Computed values

crystal	symmetry	method	remark	K_0 [GPa]	lab value
ZnLaCa	I4mm, no. 107	DFT-HSE06	-	28	-
Ni3Mo2NbTi6	Cmmm, no. 65	DFT-PBEsol	doubtful: it relaxed to a cell whose proportions differ from the given one's by over 8%	168	-
InHfMg2	P4/mmm, no. 123	DFT-PBEsol	-	73	-
TiIrRhIn	I-4m2	DFT-PBEsol	-	216	-
Fe5Zr	F-43m, no. 216	MACE-MPA-0 (machine-learned potential)	-	163	-
HfZrTiN3	P3m1	PET-OMat-S (machine-learned potential)	-	243	-
Bi2CaS4	C2/m, no. 12	DFT-PBEsol	-	30	-
GaCoPdTi	F-43m, no. 216	DFT-HSE06	doubtful: the cell is unstable against strain in DFT	163	-
Ag2Rh3IrCa4	Cm, no. 8	DFT-PBEsol	-	87	-
IrTiGe	F-43m, no. 216	PET-MAD-S 1.6 (machine-learned potential)	-	150	-
chalcopyrite copper indium disulfide	-	DFT-PBEsol	-	76	bulk modulus = 75 GPa
B1 calcia	-	AFQMC	-	118	bulk modulus = 113 GPa
YBiO4	I41/amd	MACE-MPA-0 (machine-learned potential)	doubtful: the cell is unstable against strain in DFT	98	-
Sn2LiNaBr6	R3, no. 146	PET-OMat-S (machine-learned potential)	-	9	-
Al6PAs5	P-4m2	GFN1-xTB (tight binding)	-	68	-
AlFe6Ge	P4/mmm, no. 123	MACE-MPA-0 (machine-learned potential)	-	167	-